Q: What does r2SCAN+rVV10 give for BaZrSeS2 (Pnma)?
A: The enthalpy of formation is -2.08 eV atom⁻¹.

Q: What does derived from a search for surface states (r2SCAN+rVV10) give for AlZn2AgTe4 (I-42m) (remark: may differ on a face or cut of like energy)?
A: The bulk bandgap retention at the surface with a semilocal functional is 100 %.

Task: estimate the r2SCAN+D4 result for Te6S3O20 (Pmn21).
Answer: shear modulus G 21 GPa and Young modulus 52 GPa

Q: What does r2SCAN+U give for a (0001)-oriented surface of PdMnTeO6 (P312) (on: cation)?
A: The H2O adsorption energy at a metal or metalloid cation site is -1.22 eV, the NH3 adsorption energy at a metal or metalloid cation site is -1.57 eV and the adsorption energy difference (H2O minus NH3) at a metal or metalloid cation site is 0.35 eV.

Q: What does DFT (r2SCAN) give for Mo6NbS8 (P1)?
A: The computed energy gap is 0.00 eV.
Experimentally, Mo6NbS8 (Chevrel phase, R-3) has a band gap of 0 eV (a metal, no gap).

Task: estimate the r2SCAN+rVV10 result for Sc2Ge3Br6Cl6 (P-31m).
Answer: total magnetic moment per atom 0.00 μB per atom

Task: estimate the hybrid DFT (HSE06) result for AgF3 (P6_122).
Answer: computed minimum direct band gap 2.30 eV and computed band gap in the presence of spin-orbit coupling 2.06 eV

Task: estimate the hybrid DFT (HSE06) result for Ca7Ag24LiF48 (Cmm2).
Answer: computed energy gap 0.43 eV

Q: What does DFT (r2SCAN) give for Nd5NSe4 (P21/m)?
A: The density is 7.07 g/cc, the decomposition energy (negative if stable) is 31 meV atom⁻¹ and the N(EF) is 0.37 per eV per atom.

Q: What does DFT-PBEsol give for RuTiTe (F-43m)?
A: The volume is 18.6 Å3/atom.

Q: What does hybrid DFT (HSE06) give for MgAl3SnN5 (C2221)?
A: The computed energy gap is 3.61 eV.

Task: estimate the hybrid DFT (HSE06) result for SrBON (P2_1/c).
Answer: volume 12.8 Å3/atom
As measured, it has a volume of 12.76 Å³/atom (diffraction).